DFT results

Calculations on AlMgYGeO$_6$ (C2) with HSE yield a calculated band gap of 5.41 eV.
Calculations on Mg8PtCd7Si16P32 (P-4) with r2SCANh yield a calculated band gap of 1.19 eV.
With HSE, we obtain for LiAl2AsS2 (Cmc21) a calculated band gap of 2.78 eV.
With r²SCAN, we obtain for TbMg2Ni (Cmcm) (remark: 4f levels left out) a calculated band gap of 0.00 eV.
Calculations on Mn$_3$Mg$_{10}$O$_{16}$ (C2/m) with r2SCAN+U yield a calculated band gap of 1.87 eV.
Calculations on LiGaSe2 (Pna21) with r²SCAN yield a calculated band gap of 2.73 eV. As measured, LiGaSe2 (Pna21) has a band gap of 3.34 eV (single crystal, 298 K).
Calculations on CdLi$_2$GeSe$_4$ (Pmn2$_1$) with r2SCAN+rVV10 yield a calculated band gap of 1.94 eV. In experiments on CdLi2GeSe4 (Pna21), the band gap is 2.5 eV (powder, diffuse reflectance).
With HSE, we obtain for SrTa2O6 (P-31m) a calculated band gap of 6.06 eV. In experiments on SrTa2O6 (orthorhombic, Pnma), the band gap is 4.4 eV.
With G0W0 with spin-orbit coupling, we obtain for Ga$_3$ZnON$_3$ (P1) a calculated band gap of 2.92 eV.
Calculations on W$_7$In$_8$Se$_{15}$S$_7$ (P3) with r²SCAN yield a calculated band gap of 0.58 eV.
With HSE, we obtain for AlInP$_2$ (Pmc2$_1$) a calculated band gap of 2.21 eV. Measurements on In0.5Al0.5P (zincblende random alloy, F-43m) find a smallest direct gap of 2.6 eV (film, low-temperature optical absorption).
Calculations on VLu$_2$Si$_3$ (P6$_3$/mmc) with r²SCAN yield a calculated band gap of 0.00 eV.
With HSE, we obtain for Li3Bi3Te2O12 (Ia-3d) a calculated band gap of 4.46 eV.
Calculations on MoO$_3$ (Cmcm) with HSE yield a calculated band gap of 3.03 eV. In the lab, MoO3 (orthorhombic alpha-MoO3, Pnma) shows a band gap of 3.2 eV.
Calculations on Zr3TiSn4O12 (P1) with G0W0 with spin-orbit coupling yield a calculated band gap of 3.64 eV.
Calculations on Hf$_2$GeSeS$_4$ (R$\bar{3}$m) with HSE yield a calculated band gap of 0.00 eV.
With HSE, we obtain for Sn$_7$PbSr$_8$K$_8$HCl$_{38}$F (P1) a calculated band gap of 4.03 eV.
With HSE, we obtain for PdCaAs (I4$_1$md) a calculated band gap of 0.00 eV.
With r²SCAN, we obtain for Y7InN7 (P4/mmm) a calculated band gap of 0.00 eV.
With r2SCAN+rVV10, we obtain for PtNa$_2$Se$_2$ (Cmc2$_1$) a calculated band gap of 1.13 eV.
With HSE, we obtain for palmierite-type Nb$_2$Ba$_3$O$_8$ (R$\bar{3}$m) a calculated band gap of 6.14 eV.
With HSE, we obtain for PtBeBr$_6$ (C222$_1$) a calculated band gap of 2.36 eV.
With HSE, we obtain for Li2HgZnGa2S6 (C2) a calculated band gap of 2.91 eV.
With HSE, we obtain for Al$_4$Li$_{20}$H$_7$F$_{25}$ (R3) a calculated band gap of 6.84 eV.